Calculated properties

1. In2SnO4 (Pbca): r2SCAN+rVV10 formation enthalpy -1.74 eV atom⁻¹
2. orthorhombic Na$_2$CrTe$_2$ (Pnnm): DFT-r2SCAN largest local moment 3.73 Bohr magnetons, magnetization 0.31 T, min(E$_{non}$-FM) − E$_{FM}$ 1.6 meV per magnetic atom
3. orthorhombic Au$_2$RuSe$_3$ (Pca2$_1$): r2SCAN+rVV10 formation enthalpy -0.12 eV atom⁻¹
4. BeGeN2 (Pmc21): DFT-r2SCAN calculated band gap 3.91 eV [experiment: band gap = 4.9 eV (powder, diffuse reflectance)]
5. hexagonal MnIr (P6$_3$/mmc): DFT-r2SCAN formation enthalpy -0.37 eV atom⁻¹
6. tetragonal MnAu (P4/mmm): DFT-r2SCAN formation enthalpy -0.34 eV atom⁻¹
7. tetragonal BiSnF$_5$ (P4mm): r2SCAN+rVV10 magnetic moment 0.00 Bohr magnetons per atom
8. triclinic TaMoO (P-1): DFT-r2SCAN atomic volume 13.9 A^3/atom
9. tetragonal ordered AgHg$_{0.5}$Zn$_{0.5}$F$_2$ (I-42m): DFT-r2SCAN atomic volume 17.4 A^3/atom
10. tetragonal Cs$_2$TlGaO$_4$ (I-4): DFT-HSE06 calculated E$_g$^dir 2.94 eV, calculated E$_g$ (with SOC) 2.93 eV
11. VO (Pm-3m), double counting: following, bands: pbesol, kelvin: 600: PBEsol+DMFT at 600 K, paramagnetic paramagnetic DMFT band gap 0.0 eV, mass enhancement m*/m from DFT+DMFT 1.60, DMFT Sommerfeld coefficient per mole of formula units 5.3 mJ/(mol K²), largest long-time local moment (z component, paramagnetic DMFT) 0.40 Bohr magnetons, largest DMFT instantaneous local moment m$_{inst}$ along the spin quantisation axis 1.80 Bohr magnetons
12. monoclinic ordered CoIn$_{0.5}$Al$_{0.5}$O$_3$ (P2$_1$/c): r2SCAN+U calculated band gap 2.57 eV
13. triclinic Ba$_2$V$_2$Se$_5$ (P-1): DFT-r2SCAN (remark: the magnetic order is undecided) magnetic moment 0.44 Bohr magnetons per atom
14. trigonal ScTiVN$_3$ (P3m1): DFT-r2SCAN largest local moment 1.36 Bohr magnetons, magnetization 0.00 T, abs((N_↑ − N_↓)/(N_↑ + N_↓)) at E$_F$ 0.00 %, min(E$_{non}$-FM) − E$_{FM}$ -199 meV per magnetic atom
15. trigonal FeIr$_2$ (P-3m1): DFT-r2SCAN calculated band gap 0.00 eV
16. monoclinic Y$_2$CoTi$_2$N$_5$ (C2/c): DFT-r2SCAN formation enthalpy -1.55 eV atom⁻¹